Simulation summary

Crystal & Symmetry & Case & Method & Result & experiment \\
\hline
Cd3MgO8Zn4 & P3m1, No. 156 & uniaxial [0001] strain of -0.5% & DFT (PBE) & lattice constant a 3.404 Å; lattice constant c 22.32 Å; density 5.569 g/cm³; mean distance to the nearest neighbour 2.028 Å; shortest distance from Cd to its first shell of neighbours 2.177 Å; longest distance from Cd to its first shell of neighbours 2.238 Å & - \\
GeSi & Imm2, No. 44 & (001) in-plane biaxial strain of -1% & DFT (PBEsol) & lattice constant a 3.877 Å; lattice constant b 6.706 Å; lattice constant c 6.831 Å; density 3.767 g/cm³; mean distance to the nearest neighbour 2.365 Å; shortest distance from Si to its first shell of neighbours 2.356 Å & - \\
CrGe2MoS2 & P2/m, No. 10 & (001) in-plane biaxial strain of +3% & DFT (PBEsol) & lattice constant a 6.225 Å; lattice constant b 2.904 Å; lattice constant c 5.884 Å; density 5.644 g/cm³; mean distance to the nearest neighbour 2.371 Å; shortest distance from S to its first shell of neighbours 2.235 Å & - \\
CdNi7O8 & Amm2, No. 38 & - & PBE+U & lattice constant a 4.277 Å; lattice constant b 6.944 Å; lattice constant c 12.74 Å & - \\
FeO4PdRb3 & Cmcm, No. 63 & - & PBE+U & lattice constant a 6.503 Å; lattice constant b 9.963 Å; lattice constant c 11.33 Å & - \\
γ-AlLiO2 & - & (001) in-plane biaxial strain of +0.5% & DFT (PBEsol) & lattice constant a 5.199 Å; lattice constant c 6.239 Å; density 2.596 g/cm³; mean distance to the nearest neighbour 1.809 Å; shortest distance from Al to its first shell of neighbours 1.764 Å; longest distance from Al to its first shell of neighbours 1.777 Å & unstrained AlLiO2 (γ, P41212): density = 2.55 g/cm³; unstrained AlLiO2 (γ, tetragonal, P41212): a = 5.169, c = 6.268 Å \\
AlGa3N4 & P3m1, No. 156 & - & DFT (PBEsol) & lattice constant a 3.165 Å; lattice constant c 10.28 Å; density 5.440 g/cm³; mean distance to the nearest neighbour 1.925 Å; shortest distance from Al to its first shell of neighbours 1.896 Å; longest distance from Al to its first shell of neighbours 1.915 Å & - \\
CrMo5N8Zr2 & P2/m, No. 10 & pressurized to 6 GPa & r2SCAN meta-GGA & lattice constant a 4.954 Å; lattice constant b 2.894 Å; lattice constant c 11.30 Å; density 8.466 g/cm³; mean distance to the nearest neighbour 2.137 Å; shortest distance from N to its first shell of neighbours 2.058 Å & - \\
sinoite (N2OSi2) & - & uniaxial [001] strain of -1% & DFT (PBEsol) & lattice constant a 8.943 Å; lattice constant b 5.527 Å; lattice constant c 4.819 Å; density 2.794 g/cm³; mean distance to the nearest neighbour 1.669 Å; shortest distance from N to its first shell of neighbours 1.721 Å & N2OSi2 (Cmc21): a = 8.891, b = 5.478, c = 4.83 Å (diffraction, on the paper's own axes); unstrained N2OSi2 (sinoite, Cmc21): density = 2.84 g/cm³ (calculated density) \\
GaIn3S2Se2 & R3m, No. 160 & (0001) in-plane biaxial strain of -1.5% & PBE+D3(BJ) & lattice constant a 3.828 Å; lattice constant c 49.02 Å; density 5.096 g/cm³; mean distance to the nearest neighbour 2.539 Å; shortest distance from In to its first shell of neighbours 2.524 Å; longest distance from In to its first shell of neighbours 2.786 Å & - \\
Mg2CdZnO4 & P4/mmm & +1% uniaxial strain along [110] & DFT (PBE) & lattice constant a 4.475 Å; lattice constant c 4.437 Å; density 5.428 g/cm³; mean distance to the nearest neighbour 2.219 Å; shortest distance from Zn to its first shell of neighbours 2.219 Å; longest distance from Zn to its first shell of neighbours 2.237 Å & - \\
Sn2HfTiO6 & Amm2 & - & DFT (PBEsol) & lattice constant a 7.823 Å; lattice constant b 5.735 Å; lattice constant c 5.927 Å; density 6.991 g/cm³; mean distance to the nearest neighbour 1.969 Å & - \\
HfS4Zr & C2/m, No. 12 & (100) in-plane biaxial strain of +1% & PBE+D3(BJ) & lattice constant a 13.06 Å; lattice constant b 3.653 Å; lattice constant c 6.325 Å; density 5.007 g/cm³; mean distance to the nearest neighbour 2.546 Å; shortest distance from Hf to its first shell of neighbours 2.541 Å & - \\
C2Mo3N2Nb & P3m1, No. 156 & - & r2SCAN meta-GGA & lattice constant a 2.903 Å; lattice constant c 11.43 Å; density 8.612 g/cm³; mean distance to the nearest neighbour 2.169 Å; shortest distance from Mo to its first shell of neighbours 2.140 Å; longest distance from Mo to its first shell of neighbours 2.259 Å & - \\
FeNiPt2 & P4/mmm, No. 123 & - & DFT (PBE) & lattice constant a 3.862 Å; lattice constant c 3.684 Å; density 15.25 g/cm³; mean distance to the nearest neighbour 2.669 Å & a = 3.871, c = 3.635 Å (ferronickelplatinum), density = 15.39 g/cm³ (ferronickelplatinum) \\
Pt3Se5Te & P3m1, No. 156 & (0001) in-plane biaxial strain of +1.5% & PBE+D3(BJ) & lattice constant a 3.880 Å; lattice constant c 14.22 Å; density 9.920 g/cm³; mean distance to the nearest neighbour 2.567 Å; shortest distance from Pt to its first shell of neighbours 2.551 Å; longest distance from Pt to its first shell of neighbours 2.636 Å & - \\
BaIn2 & P4/nmm & - & DFT (PBEsol) & lattice constant a 4.961 Å; lattice constant c 8.089 Å; density 6.121 g/cm³; mean distance to the nearest neighbour 3.223 Å & - \\
Zr3P2S3 & P-62m & - & DFT (PBEsol) & lattice constant a 7.062 Å; lattice constant c 3.543 Å; density 4.686 g/cm³; mean distance to the nearest neighbour 2.553 Å; shortest distance from Zr to its first shell of neighbours 2.474 Å; longest distance from Zr to its first shell of neighbours 2.790 Å & - \\
CCo2GaMn & P4/mmm, No. 123 & - & DFT (PBE) & lattice constant a 3.770 Å; lattice constant c 3.767 Å & - \\
PtS & P42/mmc, No. 131 & (001) in-plane biaxial strain of +1% & DFT (PBEsol) & lattice constant a 3.509 Å; lattice constant c 6.017 Å; density 10.18 g/cm³; mean distance to the nearest neighbour 2.311 Å; shortest distance from Pt to its first shell of neighbours 2.311 Å; longest distance from Pt to its first shell of neighbours 2.311 Å & unstrained PtS (P42/mmc): a = 3.47, c = 6.11 Å (X-ray powder diffraction); unstrained PtS (cooperite, P42/mmc): density = 10.254 g/cm³ (298 K, X-ray diffraction) \\
N6Nb3Ta2Zr & Cm, No. 8 & uniaxial [001] strain of +0.75% & DFT (PBEsol) & lattice constant a 12.16 Å; lattice constant b 2.980 Å; lattice constant c 7.614 Å; density 10.58 g/cm³; mean distance to the nearest neighbour 2.181 Å; shortest distance from Nb to its first shell of neighbours 2.165 Å & - \\
PtSe4Sn & P-3m1, No. 164 & (0001) in-plane biaxial strain of +1.5% & rVV10 & lattice constant a 3.940 Å; lattice constant c 10.87 Å; density 7.156 g/cm³; mean distance to the nearest neighbour 2.695 Å; shortest distance from Sn to its first shell of neighbours 2.791 Å; longest distance from Sn to its first shell of neighbours 2.791 Å & - \\
Bi-IV & - & (001) in-plane biaxial strain of +1.6% & DFT (PBEsol) & lattice constant a 11.52 Å; lattice constant b 6.770 Å; lattice constant c 6.462 Å; density 11.01 g/cm³; mean distance to the nearest neighbour 3.300 Å; shortest distance from Bi to its first shell of neighbours 3.268 Å & Bi (Cmce): a = 4.53, c = 4.87 Å (film, 1 layer, 295 K, STM, on the paper's own axes); unstrained Bi (rhombohedral, R-3m): density = 9803 kg/m³ \\
As2Cl2SnV & P2/m, No. 10 & pressurized to 1.5 GPa & rVV10 & lattice constant a 5.555 Å; lattice constant b 3.263 Å; lattice constant c 7.751 Å; density 4.886 g/cm³; mean distance to the nearest neighbour 2.468 Å; shortest distance from As to its first shell of neighbours 2.428 Å & - \\